DFT results

With DFT-r2SCAN, we obtain for orthorhombic nickel ditelluride (Pnnm) a cell volume per atom of 22.8 Å^3/atom. Measurements on NiTe2 (P-3m1) find a volume of 22.94 Å³/atom (diffraction).
Calculations on tetragonal Ti4Zr4SiGe3 (I4mm) with r²SCAN+D3(BJ) yield a cell volume per atom of 17.7 Å^3/atom.
Calculations on monoclinic PbTi5 (P2/m) with r²SCAN+SOC yield a cell volume per atom of 18.2 Å^3/atom.
Calculations on 1T-TaSe2 (P-3m1) with r²SCAN+D3(BJ) yield a cell volume per atom of 22.0 Å^3/atom. When TaSe2 (P63/mmc) is measured, the volume is 21.75 Å³/atom (diffraction).
With DFT-PBEsol, we obtain for cubic platinum dibismuthide a cell volume per atom of 25.3 Å^3/atom. In experiments on PtBi2 (Pa-3), the volume is 25.09 Å³/atom (diffraction).
With MACE-MPA-0 (machine-learned potential), we obtain for monoclinic HfMg2S3O (Cm) a cell volume per atom of 21.2 Å^3/atom.
With rev-vdW-DF2, we obtain for hexagonal Mo2ZrWS8 (P-6m2) a cell volume per atom of 19.0 Å^3/atom.
With DFT-r2SCAN, we obtain for monoclinic Au4Ca3SrAs4 (C2/m) a cell volume per atom of 23.0 Å^3/atom.
Calculations on trigonal AlIn5Sb3As3 (P3m1) with PET-OMat-S (machine-learned potential) yield a cell volume per atom of 31.9 Å^3/atom.
With DFT-PBEsol, we obtain for tetragonal CoRhSrP2 (I-4m2) a cell volume per atom of 16.9 Å^3/atom.
With DFT-r2SCAN, we obtain for CaCdRuZn3 (R3m) a cell volume per atom of 17.2 Å^3/atom.
With r²SCANh, we obtain for rhombohedral Mg5S3SeTe (R3m) a cell volume per atom of 25.3 Å^3/atom.
Calculations on Na2TlInBr4 (P2/m) with DFT-r2SCAN yield a cell volume per atom of 31.4 Å^3/atom.
Calculations on trigonal Zn2CsRbAs2 (P-3m1) with DFT-r2SCAN yield a cell volume per atom of 29.6 Å^3/atom.
Calculations on VAg3Au (Cmcm) with DFT-PBEsol (remark: not the ground state; doubtful) yield a cell volume per atom of 16.0 Å^3/atom.
Calculations on tetragonal CuPdHfGe2 (I-4m2) with DFT-r2SCAN yield a cell volume per atom of 15.9 Å^3/atom.
With DFT-r2SCAN, we obtain for monoclinic HfAl2O5 (C2/c) a cell volume per atom of 10.1 Å^3/atom.
Calculations on trigonal GaInSc2N4 (P3m1) (+1.6% uniaxial strain along [0001]) with DFT-PBEsol yield a cell volume per atom of 13.8 Å^3/atom.
Calculations on tetragonal AlMgY2 (P4/mmm) with DFT (LDA) yield a cell volume per atom of 23.7 Å^3/atom.
With vdW-DF2, we obtain for monoclinic Nb3Ta3As3Sb2P (C2) (at 6 GPa) a cell volume per atom of 19.3 Å^3/atom.
With DFT-PBEsol, we obtain for high-pressure clinoenstatite (magnesium metasilicate) (-1.5% biaxial strain in the (001) plane) a cell volume per atom of 9.9 Å^3/atom. When unstrained MgSiO3 (Pbca) is measured, the volume is 10.39 Å³/atom (diffraction).
Calculations on rhombohedral LuNa3Br6 (R3) with DFT-HSE06 yield a cell volume per atom of 31.1 Å^3/atom.
Calculations on tetragonal Ga4BAs5 (I-4m2) (-2% uniaxial strain along [100]) with GFN1-xTB (tight binding) yield a cell volume per atom of 21.4 Å^3/atom.
With DFT-r2SCAN, we obtain for Ta4CoSi (I422) a cell volume per atom of 15.7 Å^3/atom.
With SOGGA11, we obtain for tetragonal In2Ni4Co2BC (I4/mmm) a cell volume per atom of 12.3 Å^3/atom.
Calculations on Ca3N2 (R-3c) with r²SCAN+D4 yield a cell volume per atom of 18.0 Å^3/atom.
With PET-OMAD-S (machine-learned potential), we obtain for rhombohedral ordered Ga0.5Al0.5N (R-3m) (at 1.5 GPa) a cell volume per atom of 8.8 Å^3/atom.
With DFT-PBEsol, we obtain for KBaTa2O6 (Fm-3m) a cell volume per atom of 13.1 Å^3/atom.
With DFT-PBEsol, we obtain for CaSnO3 (C2/m) a cell volume per atom of 13.7 Å^3/atom. When CaSnO3 (Pm-3m) is measured, the volume is 10.97 Å³/atom (diffraction).
Calculations on rhombohedral TaYC2 (R-3m) with DFT-r2SCAN yield a cell volume per atom of 13.2 Å^3/atom.
Calculations on RuNi (P3m1) with SevenNet-l3i5 (machine-learned potential) yield a cell volume per atom of 12.7 Å^3/atom.
Calculations on monoclinic AlGa3Sb3As (Pm) with DFT-PBEsol yield a cell volume per atom of 27.2 Å^3/atom.